Calculated properties

Formula, Space group, Case, Method, Result, expt.
KAs4O6Br, P6/mmm, -, PET-OMat-S (machine-learned potential), average volume per atom 19.3 Å³/atom, volume 17.91 Å³/atom (diffraction)
Al₃As₂Sb, Imm2, (010) plane strained biaxially by +3%, DFT (LDA), theoretical E_g 0.89 eV, -
Ca₂Cl₃F, Pmn2₁, -, DFT-PBEsol, total (electronic + ionic) dielectric constant 10.1, -
P₄Pb₃, P4̄3m, -, DFT (LDA), "Poisson's ratio (Hill) 0.237; isotropic aggregate V_P 3.111 km s⁻¹; speed of sound (shear waves, polycrystal) 1.825 km s⁻¹; Debye temperature from elastic wave velocities 206.6 K", -